First-principles data

[PET-OMat-S (machine-learned potential)] RbCdCl3 (#194), +1.5% biaxial strain parallel to (10-10): volume = 31.6 Å³ per atom [expt.: unstrained RbCdCl3 (Pnma): volume 26.90 Å³/atom (diffraction)]
[r2SCAN meta-GGA] LaSc3S4 (#221), +0.75% biaxial strain parallel to (001): density of states within about 0.2 eV of the Fermi level = 0.588 states/eV per atom, energy relative to the unstrained cell = 1.757 meV/atom, mean in-plane stress, positive in tension = 1.770 GPa
[revTPSS] YRu2Sb2 (#139): density of states within about 0.2 eV of the Fermi level = 0.450 states/eV per atom
[DSH] Y4Se3SCl4 (#42), sheared by +1.5% between the [100] and [001] axes: calculated band gap = 4.20 eV
[SCAN] BaGe2 (#166): volume = 29.4 Å³ per atom [expt.: BaGe2 (I41/amd): volume 27.93 Å³/atom (diffraction)]
[PET-OMAD-S (machine-learned potential)] Bi2Ti4O11 (#12): lowest optical phonon at the zone centre (negative if imaginary) = -26.23 cm⁻¹
[MACE-MPA-0 (machine-learned potential)] KLiZnO2 (#156): shear modulus (Hill average) = 39.13 GPa, Young's modulus (Hill average) = 98.09 GPa, elastic constant C11 = 121.6 GPa, elastic constant C12 = 40.82 GPa, elastic constant C13 = 34.97 GPa, elastic constant C33 = 131.8 GPa
[DFT (PBEsol)] SrHfV2O8 (#12), uniaxial [001] strain of -0.75% (remark: without LO-TO splitting): highest zone-center phonon frequency = 962 cm⁻¹